{"compound": "Hf3N4", "space_group": "I-43m, no. 217", "method": "r2SCAN", "calculated minimum direct band gap [eV]": 1.12, "measured": "Hf3N4 (I-43d): band gap = 2.05 eV (soft X-ray absorption and emission spectroscopy)"}